First-principles data

When ordered In0.6Al0.4P0.4As0.6 (R3m, No. 160) (fixed In3Ga2P2As3 cell) is calculated with HSE06, the calculated band gap is 1.37 eV.
We ran SCAN0 on low-pressure magnesium boronitride (pressure: 12 GPa) and found that its calculated band gap is 3.65 eV.
When ordered Ge0.5Si0.5O2 (C2221, No. 20) is calculated with HSE06, the calculated band gap is 6.42 eV.
When As1 Cu1 Si1 Te1 (R3m, No. 160) is calculated with PBEsol, the calculated band gap is 0.00 eV.
When Al1 As1 In2 P2 (P3m1, No. 156) is calculated with HSE06, the calculated band gap is 1.80 eV.
When Ag2 Ge1 S3 (Cc, No. 9) ((010) biaxial strain, ε = +1%) is calculated with r²SCAN+SOC, the calculated band gap is 0.84 eV. In the lab, unstrained Ag2 Ge1 S3 (Cmc21) shows a band gap of 2.04 eV (powder, UV-vis diffuse reflectance).
When Hg1 Pb4 S5 (R-3m, No. 166) is calculated with HSE06, the calculated band gap is 1.01 eV.
When ordered Ba0.5Sr0.5 (P-3m1, No. 164) is calculated with HSE03+SOC, the calculated band gap is 0.00 eV.